PBEsol predicts that B2 MgEr has a density of states within about 0.2 eV of the Fermi energy of 3.033 states/eV per atom, an average Fermi velocity of 1.140 10⁵ m/s, a DOS spin polarization near E_F of -70.64 % and a largest atomic spin magnetic moment of 2.403 μ_B.
optB88-vdW predicts that 1T-PtSe2 (space group P-3m1) has a formation energy from the elements of -0.37 eV per atom.
PBE predicts that HfZr2TiO8 (space group #6) (+1.5% (001) biaxial strain) has an orientationally averaged effective hole mass (harmonic average) of 2.795 m_e, a strain energy E_s of 2.624 meV/atom and a mean in-plane stress (negative in compression) of 1.349 GPa.
PBEsol gives BiTe (space group R-3m) (+0.75% biaxial strain in the (0001) plane) an atomic volume of 31.9 Å^3/atom. Experiment gives unstrained BiTe (P-3m1) a volume of 33.94 Å³/atom (diffraction).